Computed values

At the r2SCAN+rVV10 level, Tl2Sc2TeS6 (#12) shows a specific heat cv at 298 K of 0.312 J/g·K.
According to r²SCAN, laffittite (AgHgAsS3) (remark: signs depend on the cell's orientation) has a linear electro-optic coefficient r13 of -14.7 pm/V, a linear electro-optic coefficient r11 of -7.37 pm/V, a linear electro-optic coefficient r51 of -7.23 pm/V, a linear electro-optic coefficient r21 of 5.12 pm/V, a linear electro-optic coefficient r53 of -5.10 pm/V and a linear electro-optic coefficient r62 of 4.53 pm/V.
At the r2SCAN+rVV10 level, 2H-WSe2 (P63/mmc) shows a centroid of the W-projected phonon DOS of 166 cm-1 and a centroid of the Se-projected phonon DOS of 202 cm-1.
According to r2SCAN+U, CoGeF6 (#148) has a per-axis rms displacement of Co atoms from equilibrium at 298 K of 0.085 Å, a per-axis rms displacement of Ge atoms from equilibrium at 298 K of 0.077 Å and a per-axis rms displacement of F atoms from equilibrium at 298 K of 0.108 Å.
At the r²SCAN level, BiZn2ScO6 (#146) shows a square root of the c-axis mean-square displacement (MSD) of O at 298 K of 0.091 Å and an O RMS displacement ⊥ c at 298 K of 0.079 Å.
When Mg3Al2Si3O12 (Ia-3d) is measured, the volume is 9.40 Å³/atom (diffraction). According to r²SCAN, Mg3Al2Si3O12 garnet has an average volume per atom of 9.4 A^3/atom.
At the r²SCAN level, Sr3P4O13 (#2) shows a high-frequency relative permittivity of 2.62, an ionic permittivity of 6.91, a refraction index of 1.62, a birefringence of 0.024, a sub-bandgap reflectance of 0.056 and an electronic dipole polarizability of 22.6 Å³ per formula unit.
According to r2SCAN + SOC, SrSn4Te5 (#71) (remark: The undoped crystal's own electrons and holes change the coefficient by 10 μV/K or more up to 10¹⁸ per cm³ at 600 K and up to 10¹⁹ at 900 K, and the second set's often at heavier doping and lower temperature too. Those values hang on the gap, and on giving electrons and holes the same relaxation time. r2SCAN usually makes a gap too narrow. HSE06 gives these bands a gap of 0.48 eV) has a thermoelectric power of the undoped crystal parallel to the c axis at room temperature of 144 μV K⁻¹, a thermoelectric power of the undoped crystal parallel to the c axis at 600 K of 71 μV K⁻¹ and a thermoelectric power of the undoped crystal parallel to the c axis at 900 K of 9 μV K⁻¹.
According to r²SCAN, CuScOTe (#129) (evaluated at temperature T = 300 K) has a frequency at which the normalised accumulated lattice thermal conductivity for 100 nm crystallites reaches 50% of 236 cm-1 and a frequency at which the normalised accumulated lattice thermal conductivity for 100 nm crystallites reaches 90% of 449 cm-1.
According to r²SCAN, half-Heusler TbPtSb (evaluated at temperature T = 600 K) has a κ_lat of 2.4 W/m·K, a monoisotopic lattice thermal conductivity of 2.4 W/m·K, a lattice thermal conductivity κL for 100 nm grains of 1.8 W/m·K, a phonon thermal diffusivity of 1.4 mm²/s, a volumetric specific heat at constant volume of 1.72 MJ/(m³ K) and a heat-capacity-weighted mean anharmonic linewidth relative to frequency (%) of 2.2.
According to r2SCAN+U, MnOF (#74) (evaluated at temperature T = 600 K) has a frequency at which the normalised accumulated lattice thermal conductivity for 100 nm crystallites reaches 50% of 106 cm-1 and a frequency at which the normalised accumulated lattice thermal conductivity for 100 nm crystallites reaches 90% of 416 cm-1.
At the HSE06 + SOC level, electrons in Ca2MgBi2 (#36) shows a thermopower S with 1e+18 carriers/cm³ at 900 K of -41 μV K⁻¹, a thermopower S with 1e+19 carriers/cm³ at 900 K of -174 μV K⁻¹ and a thermopower S with 1e+20 carriers/cm³ at 900 K of -147 μV K⁻¹.